Simulation summary

| crystal | symmetry | case | experimental value | functional | remark | result |
|---|---|---|---|---|---|---|
| RbMg4P3 | No. 166 | - | - | r²SCAN | - | harmonic mean of the directional hole effective masses 0.470 m₀ |
| Rb2CdSnTe4 | No. 121 | - | - | r²SCAN | - | harmonic mean of the directional hole effective masses 0.761 m₀; Voigt–Reuss–Hill shear modulus 10.29 GPa; Young's modulus (Voigt–Reuss–Hill average) 25.78 GPa; elastic modulus C11 29.21 GPa; elastic modulus C12 10.46 GPa |
| Cd2TaN3 | No. 12 | +0.8% uniaxial strain parallel to [100] | - | r²SCAN | doubtful | harmonic mean of the directional hole effective masses 0.604 m₀ |
| C4Br4S3 | No. 2 | P = 2 GPa | - | GLLB-SC | doubtful | harmonic mean of the directional hole effective masses 2.890 m₀ |
| Rb2TeSeS4 | No. 1 | [001] axis strained by +2.4%, remaining dimensions unchanged | - | GGA-PBEsol | - | harmonic mean of the directional hole effective masses 1.623 m₀; E_strained − E_unstrained 1.118 meV atom⁻¹; uniaxial stress (tension positive) 0.475 GPa |
| carbon dioxide phase I | - | +1.5% uniaxial strain parallel to [110] | - | rev-vdW-DF2 | doubtful | harmonic mean of the directional hole effective masses 4.521 m₀ |
| Rb2KAu3Bi2 | No. 166 | shear strain of +3% between the [0001] and [11-20] directions | - | GGA-PBEsol | - | harmonic mean of the directional hole effective masses 0.344 m₀; E_strained − E_unstrained 0.699 meV atom⁻¹; shear stress σ_s 0.229 GPa |
| Li4Sr4Bi3Sb | No. 107 | [100] axis strained by +1.5%, remaining dimensions unchanged | - | GLLB-SC | - | harmonic mean of the directional hole effective masses 0.246 m₀ |
| In2AlAs3 | No. 8 | - | - | mBJ | - | harmonic mean of the directional hole effective masses 0.251 m₀ |
| beta-gallium nitride | - | [110] axis strained by +1.6%, remaining dimensions unchanged | unstrained GaN (wurtzite, P63mc): hole mass = 0.8 m_e | r²SCAN | - | harmonic mean of the directional hole effective masses 0.381 m₀; E_strained − E_unstrained 3.258 meV atom⁻¹; uniaxial stress (tension positive) 5.834 GPa |
| 2H-tungsten diselenide | No. 194 | shear strain of +2.25% between the [1-100] and [11-20] directions | WSe2 (single layer, P63/mmc): hole mass = 0.54 m_e (monolayer, film, ARPES) | GFN1-xTB (tight binding) | - | harmonic mean of the directional hole effective masses 0.770 m₀; E_strained − E_unstrained 2.362 meV atom⁻¹; shear stress σ_s 1.782 GPa |
| GaSiP | No. 160 | - | - | BLYP | - | harmonic mean of the directional hole effective masses 0.214 m₀ |